With PET-OMat-S (machine-learned potential), we obtain for FeN₄ (P1̄, No. 2) (under biaxial strain of -1% in the (001) plane) a cell volume per atom of 7.3 Å³/atom. Calculations on ZnMoO₄ (I4₁/a, No. 88) with rVV10 yield a cell volume per atom of 11.8 Å³/atom. As measured, ZnMoO4 (P-1) has a volume of 14.27 Å³/atom (diffraction). Calculations on La₄Se₃S₃ (Pmc2₁, No. 26) with HSE06 yield a cell volume per atom of 26.6 Å³/atom. With PET-OMat-S (machine-learned potential), we obtain for Pb₂Fe₂OS₂F₂ (I4/mmm, No. 139) a cell volume per atom of 17.3 Å³/atom.